Computed values

According to PBEsol, Ca$_{5}$VO$_{6}$ [#12] (+2% [010] uniaxial strain) (remark: not the ground state) has a cell volume per atom of 12.8 Å3/atom.
At the PBEsol level, Mo$_{4}$Pd [#69] shows a cell volume per atom of 15.1 Å3/atom.
According to HSE06, YNi$_{2}$Ge [#166] has a cell volume per atom of 16.4 Å3/atom.
According to PBEsol, HfNb [#65] has a cell volume per atom of 19.2 Å3/atom.
In the lab, InN (P63mc) shows a volume of 15.39 Å³/atom (diffraction). According to HISS, rock-salt InN [#225] has a cell volume per atom of 12.2 Å3/atom.
At the PET-OMat-S+D3(BJ) (machine-learned potential) level, YWN3 [R3c] (at 2.5 GPa) shows a cell volume per atom of 12.0 Å3/atom.
At the SCAN level, Sr$_{2}$AuCu [#225] shows a cell volume per atom of 26.6 Å3/atom.
In the lab, YNbO4 (C2/c) shows a volume of 12.22 Å³/atom (diffraction). According to PBEsol, YNbO$_{4}$ [#13] has a cell volume per atom of 12.0 Å3/atom.
In experiments on Cu3Sn (Cmcm), the volume is 14.29 Å³/atom (293 K, diffraction). At the r2SCAN level, Cu$_{3}$Sn [#221] shows a cell volume per atom of 14.0 Å3/atom.
At the HSE06 level, Ta$_{3}$Pt [#223] shows a cell volume per atom of 17.2 Å3/atom.
According to TM, PdB [P4/nmm] has a cell volume per atom of 10.8 Å3/atom.
At the HISS level, SbCrO$_{3}$ [#161] (remark: doubtful) shows a cell volume per atom of 12.4 Å3/atom.
According to r2SCAN+rVV10, ZrVS3Se [P3m1] has a cell volume per atom of 21.1 Å3/atom.
According to PBEsol, BaCaCu2Ga2 [P-3m1] has a cell volume per atom of 22.3 Å3/atom.
At the PET-OMAD-S+D3(BJ) (machine-learned potential) level, AgCuGa$_{2}$S$_{2}$Te$_{2}$ [#5] shows a cell volume per atom of 22.8 Å3/atom.
At the PBEsol level, BaScAl [#139] shows a cell volume per atom of 31.1 Å3/atom.